| compound | symmetry | system | method | remark | result | observed |
|---|---|---|---|---|---|---|
| rhombohedral holmium oxyfluoride | - | - | optB86b-vdW | - | density ρ 8.58 g/cm^3; energy relative to the most stable decomposition products -27 meV atom⁻¹ | HoOF (phase not stated): density 8.4 g/cm³ |
| orthorhombic Er$_2$GaS | Cmcm, #63 | - | HSE | 4f levels left out | theoretical E$_g$ 0.00 eV | - |
| Fe3Co3Si2 | R3m | - | r²SCAN | - | root-mean-square band velocity at E$_F$ 7.76 10⁵ m/s; ω$_p$ (E ∥ a) 5.34 eV; unscreened plasma frequency along b 5.34 eV; ħω_p,c 4.64 eV | - |
| orthorhombic hafnium diarsenide (HfAs$_2$) | Pnma, #62 | - | r²SCAN | - | density ρ 9.70 g/cm^3; energy relative to the most stable decomposition products -29 meV atom⁻¹; atomization energy per atom 4.90 eV/atom; D(E$_F$) 0.09 per eV per atom | - |
| monoclinic barium pentatitanate (BaTi$_5$O$_{11}$) | P2$_1$/c, #14 | (001) slab | r2SCAN+rVV10 | perhaps lowered by a distortion | surface formation energy 1.11 J/m^2 | - |
| Ba4ZrO6 | R-3c | - | r²SCAN | - | formation enthalpy -3.10 eV/atom | - |
| TlLuS2 | R-3m | (0001) surface | r²SCAN | - | surface formation energy 0.18 J/m^2 | - |
| triclinic silver tungstate (Ag$_2$WO$_4$) | P$\bar{1}$, #2 | - | r²SCAN | - | modulus of rigidity 16 GPa; E-modulus 45 GPa | - |
| monoclinic Ni$_8$Si$_2$P | C2/m, #12 | - | r²SCAN | - | volume 10.8 Å3/atom | - |
| rock-salt hafnium nitride | - | - | r2SCAN, at 300 K with vibrations | - | equilibrium volume at 300 K (r2SCAN + phonons) 11.69 Å3/atom | volume 11.53 Å³/atom (diffraction) |
| Na2UTiO6 | P21/c | - | r²SCAN | - | magnetization M 0.00 μB per atom | - |
| triclinic Cd$_7$SnSi$_8$As$_4$P$_{12}$ | P1, #1 | - | r2SCANh | - | magnetization M 0.00 μB per atom | - |
| monoclinic PtPbSb | P2/m, #10 | - | r²SCAN | - | modulus of rigidity 29 GPa; E-modulus 77 GPa | - |
| CaSn2P2 | P63/mmc | - | HSE | - | theoretical E$_g$ 0.79 eV | - |
| triclinic ordered GeSe$_{0.875}$S$_{0.125}$ (001) | P$\bar{1}$, #2 | - | r2SCAN+D4 | - | ionisation energy 5.02 eV | - |
| orthorhombic Ba$_{16}$Cu$_{32}$O$_{31}$S (013) | Imm2, #44 | - | r²SCAN | - | surface formation energy 0.69 J/m^2 | - |